Computed values

| Crystal | Symmetry | Method | V/N [Å3/atom] | lab value |
|---|---|---|---|---|
| CrZr3(P2O7)4 | P1 | r2SCAN meta-GGA | 14.2 | - |
| Ga3AlN4 | Pm | r2SCAN meta-GGA | 11.1 | - |
| hexagonal tantalum disilicide | - | r2SCAN meta-GGA | 14.4 | volume = 14.47 Å³/atom (diffraction) |
| Ca4Pd4Si3 | C2/c | r2SCAN meta-GGA | 19.9 | - |
| pyrochlore lanthanum dititanate | Fd-3m | r2SCAN meta-GGA | 12.9 | La2Ti2O7 (P21): volume = 12.65 Å³/atom (diffraction) |
| Ho2CoGa8 | P4/mmm | r2SCAN meta-GGA | 17.4 | - |
| ScTi2O5 | C2/c | r2SCAN meta-GGA | 11.1 | - |
| PaAl4 | Imma | r2SCAN meta-GGA | 18.9 | - |
| Cs6K7 | P63/mmc | r²SCAN+rVV10 | 94.3 | - |
| tetragonal perovskite BTO | - | r2SCAN meta-GGA | 13.0 | volume = 12.81 Å³/atom (298 K, diffraction) |
| Ag2MgGeSe4 | I-4 | HSE06 hybrid DFT | 26.1 | - |
| LiAg3In | P21/m | r2SCAN meta-GGA | 17.6 | - |
| SrPdAl6 | P4/mmm | r2SCAN meta-GGA | 20.0 | - |
| Li2MgSnS4 | Pmn21 | r²SCAN+rVV10 | 21.9 | - |
| KCu2TaSe4 | Ama2 | r2SCAN meta-GGA | 26.3 | volume = 25.52 Å³/atom (diffraction) |
| Cu2Al2TeS3 | C2 | r²SCAN+rVV10 | 20.1 | - |